HSE06 gives Ba2HfTiO6 [Fm-3m] a cell volume per atom of 14 Å³ per atom.
r2SCAN+U gives CuScTi10O22 [C2/m] a cell volume per atom of 12 Å³ per atom.
r²SCAN predicts that Mo2OsIr2N [P3m1] has a cell volume per atom of 13 Å³ per atom.
vdW-DF3-opt2 gives matlockite-type PbIF a cell volume per atom of 26 Å³ per atom. Measurements on PbIF (P4/nmm) find a volume of 26.33 Å³/atom (293 K, diffraction).